Computed values

crystal, space group, experiment, method, volume [Å³/atom]
trigonal NbLi2F6, P-31m, volume 10.95 Å³/atom (diffraction), r²SCAN, 10.8
hexagonal GaLuO2, P63mc, -, r²SCAN, 16.1
tetragonal Al7Pt2Mo, I4/mmm, -, r²SCAN, 16.3
tetragonal GaBa2O3Cl, P4/nmm, -, r²SCAN, 17.8
RbPdF3, Pm-3m, -, GGA-PBE, 16.5
wurtzite mercury telluride, -, HgTe (F-43m): volume 34.01 Å³/atom (diffraction), r²SCAN+rVV10, 34.8
Cu2CoSiS4, I-42m, volume 17.87 Å³/atom (diffraction), r²SCAN, 17.6
Cs2V4O11, Pmm2, -, r²SCAN+rVV10, 16.6
monoclinic AuRbBr3, C2/m, volume 33.93 Å³/atom (diffraction), r²SCAN+rVV10, 32.6
tetragonal SnTl4Te3, I4/mcm, volume 31.84 Å³/atom (diffraction), GGA-PBE, 33.4
trigonal RuBaTeO6, P312, -, r²SCAN, 15.4
orthorhombic molybdenum nickel boride, -, volume 10.23 Å³/atom (diffraction), GGA-PBE, 10.4